First-principles data

MACE-MPA-0 (machine-learned potential) run on TiCu2Al4 (R-3m, rhombohedral) finished: heat of formation = -0.24 eV/atom
HSE06 hybrid DFT run on IrCo3 (Imm2, orthorhombic), -0.8% biaxial strain parallel to (001) (remark: doubtful: the cells may be in different spin or electronic states, so their differences needn't come from the stated change) finished: D(E) averaged from about 0.2 eV below to about 0.2 eV above EF = 0.442 states/eV per atom, DOS spin polarization near EF = -29.14 %, largest atomic spin magnetic moment = 2.139 μB
DFT (PBEsol) run on Ag4SiGeS6 (Cm, monoclinic), at p = 2 GPa finished: calculated direct band gap = 1.006 eV
DFT (PBEsol) run on Cu3NbSeTe3 (R3m, rhombohedral) finished: static dielectric constant ε0 = 10.3
EAM (force field) run on FeCo4Pd (P3m1, trigonal) finished: elastic tensor component C44 = 49.28 GPa, ν (Hill average) = 0.356, vL (polycrystal) = 5.054 km s⁻¹, transverse elastic wave velocity in the polycrystal = 2.390 km s⁻¹, Debye temperature from elastic wave velocities = 350.5 K
MACE-MPA-0 (machine-learned potential) run on CoCuAs (P4/nmm, tetragonal) finished: volume per atom = 13.5 Å³ per atom
DFT (PBEsol) run on Mn2CrGeS6 (R3) (remark: without LO-TO splitting) finished: highest optical phonon frequency at Γ = 369 1/cm
vdW-DF-cx run on Ni5AlSe2 (I4/mmm, tetragonal), +2.25% biaxial (001) strain at constant perpendicular cell length finished: D(E) averaged from about 0.2 eV below to about 0.2 eV above EF = 0.609 states/eV per atom
vdW-DF-cx run on CaYCo2Ga (Imm2) finished: D(E) averaged from about 0.2 eV below to about 0.2 eV above EF = 0.848 states/eV per atom
DFT-LDA run on Ru3Ir (P3m1, trigonal), -3.6% biaxial strain parallel to (0001) finished: D(E) averaged from about 0.4 eV below to about 0.4 eV above EF = 0.810 states/eV per atom
B3LYP run on cubic inverse perovskite Ca3GeO, at p = 2 GPa finished: calculated E_gap = 0.97 eV; vs measured: Ca3GeO (Imma): optical gap = 0.8 eV (from a Tauc plot for a direct gap, at room temperature, by diffuse reflectance, on a pressed powder)
DFT-LDA run on Cr3Ni2 (P4/mmm, tetragonal) (remark: doubtful: it relaxed to a cell whose proportions differ from the given one's by over 8%) finished: volume per atom = 10.7 Å³ per atom
mBEEF run on Hf2Cu2PbSiAs2 (P-4m2) finished: D(E) averaged from about 0.2 eV below to about 0.2 eV above EF = 0.117 states/eV per atom
HSE06 hybrid DFT run on Mg4Hg2STe5 (P3m1, trigonal) finished: D(E) averaged from about 0.4 eV below to about 0.4 eV above EF = 0.168 states/eV per atom
SOGGA11 run on Sn3Ge3Se5Te (P4mm, tetragonal), +1.6% biaxial strain parallel to (001) finished: volume per atom = 24.7 Å³ per atom
PBEsol+DMFT run on Ti2MnFeNi2Al2 (P-4m2, tetragonal) finished: maximum long-time d-shell magnetic moment in the paramagnetic phase = 0.476 μB, largest equal-time local magnetic moment of any d shell = 1.791 μB, ratio of the quasiparticle effective mass to the band mass = 1.489